First-principles data

## AlPS2Te2 in C2, +1.5% biaxial strain in the (001) plane
PBE+D3(BJ) results
remark: doubtful
cell parameter along the b axis: 9.628 Å

## Ge2STe in Cm, #8, biaxial ε_∥ = -1%, (001) plane
r2SCAN results
cell parameter along the b axis: 3.962 Å
lattice parameter c: 13.41 Å
density ρ: 5.172 g/cm³
mean nearest-neighbour distance: 2.587 Å
d_min(Te–first shell): 2.784 Å
longest Te bond length in the first coordination shell: 3.287 Å

## AlB3N4 in Imm2
PBE+D3(BJ) results
remark: doubtful
cell parameter along the b axis: 12.55 Å

## alpha-caustic soda
PBE results
remark: doubtful
cell parameter along the b axis: 11.61 Å
measured: b = 11.378 Å (294 K, X-ray diffraction, on the paper's own axes)

## molybdic anhydride, two-dimensional crystal
r2SCAN results
remark: doubtful
cell parameter along the b axis: 3.891 Å
mean nearest-neighbour distance: 1.758 Å

## BaTiO3 in Pm, +1.5% biaxial strain in the (001) plane
PBEsol results
cell parameter along the b axis: 4.028 Å
density ρ: 5.971 g/cm³
measured: unstrained BaTiO3 (P4mm): density = 6.02 g/cm³ (300 K)

## B3COs2 in Pmn2_1, #31
PBE results
remark: doubtful
cell parameter along the b axis: 8.336 Å

## stannous sulfide, two-dimensional crystal
PBEsol results
remark: doubtful
cell parameter along the b axis: 4.096 Å